Simulation summary

At the r²SCAN+rVV10 level, MoScAs$_{22}$Te$_{12}$Se$_{24}$ (Pm) shows a maximum local moment m$_{max}$ of 1.98 Bohr magnetons, a magnetization of 0.00 T and a ferromagnetic stabilization energy relative to the lowest competing magnetic order of -4 meV per magnetic atom.
At the r2SCAN meta-GGA level, Al$_2$ScB$_4$ (R$\bar{3}$m) shows a weighted surface energy γ̄ (Wulff shape) of 1.68 J/m^2, a fraction of the Wulff shape covered by the predominant {hkl} family of 26 %, a flatness of the Wulff construction of 1.49, a Wulff shape elongation of 1, an ECS sphericity of 0.93 and an E$_{form}$ (5 nm NP) of -0.258 eV/atom.
According to r²SCAN+rVV10, a neutral missing Zn atom in Be$_3$ZnTe$_4$ (R3m) has a vacancy-induced Δμ$_{tot}$ of 0.00 Bohr magnetons.
At the r²SCAN+rVV10 level, Yb$_5$Te$_4$S (R$\bar{3}$m) shows a bulk modulus B$_0$ of 49 GPa.
At the r²SCAN+rVV10 level, the SrIF(001) surface (P4/nmm) shows an E$_{surf}$ of 0.13 J/m^2.
According to r2SCAN meta-GGA, K$_8$Zn$_4$Ge$_4$O$_{17}$ (P2$_1$) has a mean atomic volume of 15.1 Å³/atom.
According to r²SCANh, Ti$_{15}$CuCa$_{16}$O$_{48}$ (P$\bar{1}$) (remark: the magnetic order is undecided) has a net magnetic moment μ of 0.01 μB/atom.
At the r2SCAN meta-GGA level, the La$_5$Si$_3$(001) surface (I4/mcm) shows a WF of 3.15 eV.
At the HSE06 hybrid DFT level, GaCa$_2$PN$_4$ (I$\bar{4}$) shows a calculated band gap E$_g$ of 5.03 eV.
Measurements on AlAgS2 (I-42d) find a volume of 20.80 Å³/atom (diffraction). According to r2SCAN meta-GGA, chalcopyrite AlAgS$_2$ has a mean atomic volume of 21.2 Å³/atom.
According to HSE06 hybrid DFT, K2GaAlO4 (C2) has a calculated band gap E$_g$ of 4.95 eV.
At the r²SCAN+rVV10 level, Rb4Sr2ZrNbO7N (Pc) shows a crystal density of 5.02 g/cm3, an E$_{hull}$ (compound itself excluded from the hull) of 47 meV per atom and an atomization energy per atom of 5.25 eV/atom.